Calculated properties

Task: estimate the HSE06 result for PbSnCl4 (space group No. 14).
Answer: calculated band gap 3.4 eV

Q: What does r2SCAN+rVV10 give for CsAgYCl6 (space group No. 5)?
A: The calculated band gap is 0.7 eV.

Q: What does HSE06 give for Li2EuGeS4 (space group No. 121)?
A: The calculated band gap is 2.1 eV.
Measurements on Li2EuGeS4 (I-42m) find an optical gap of 2.54 eV (reported as an indirect gap, at an unstated temperature).

Q: What does r²SCAN give for Nb2FeSi2 (space group No. 71)?
A: The calculated band gap is 0.0 eV.